First-principles data

Formula  Space group  Case  experiment  Theory  Calculated band gap Eg [eV]
HfTi₃O₈  P2/m  -  -  HSE06  3.63
In₂GaAlN₄  Cm  -  -  HSE06  1.80
MgO  -  -  band gap 7.67 eV (ground-state structure, not zinc-blende; at Γ)  HSE06  6.23
Zn2SSe  P-4m2  +3% biaxial strain in the (001) plane, other dimensions held  -  LAK  2.19
CuGaTe₂  P4/mmm  -  CuGaTe2 (phase not stated): band gap 1.23 eV (298 K, direct)  HSE06  0.00
SnNb₂S₆  P3̄m1  -  -  HSE06  0.00
YNbO4  P-4m2  -  YNbO4 (monoclinic fergusonite, C2/c): band gap 4.56 eV (powder, 300 K, diffuse reflectance)  HSE06  3.11
Pd4GeSi  P-6m2  on the lattice of Ru4GeSi  -  PBE  0.00
wurtzite GaP  -  -0.75% (0001) biaxial strain  GaP (P63mc): band gap 2.19 eV (nanostructure, film, 10 K, photoluminescence excitation)  WC  1.38
Cr₂O₃  R3̄c  -2% (101̄0) biaxial strain  unstrained Cr2O3 (R-3c): band gap 3.4 eV  r2SCAN  2.49
AlBN₂  P6̄m2  at 2 GPa  -  LDA (VWN)  2.15
KSrCl3  P4/mbm  -  -  r2SCAN  5.31
cubic SrTiO3  Pm-3m  +2% biaxial strain in the (001) plane  unstrained SrTiO3 (Pm-3m): band gap 3.2 eV (bulk)  HSE06  3.16
WMoO₆  -  isolated sheet, uniaxial strain εyy = +2%, y in-plane and ⊥ shortest lattice vector  -  WC  1.60
Nb₃Cu  Pm3̄m  in the unit cell of Zr₃Cu  -  PBEsol  0.00
Ag₃P  Pmm2  -  -  LDA  0.00
ZnSnO₂  P4mm  -  -  HSE06@PBE  2.29
ScTlTe₂  I4/mcm  -  -  PBE0  2.27
NaAgO  I4/mmm  -  -  HSE06@PBE  2.37
Al4Se3S  P3m1  -  -  HSE06@PBE  1.92
ZrSeTe  Pm  -  -  PBE+D3(BJ)  0.00
MgZnO₂  R3̄m  under uniaxial strain of +1% in the [11̄00] direction  Mg0.5Zn0.5O (alloy): band gap 4.5 eV (film)  PBEsol  2.49
CdZn₃F₈  C2/m  -  -  GW (G0W0@PBEsol)  6.48
TiSiO₄  Cmmm  under uniaxial strain of -1% in the [001] direction  -  PBE  1.08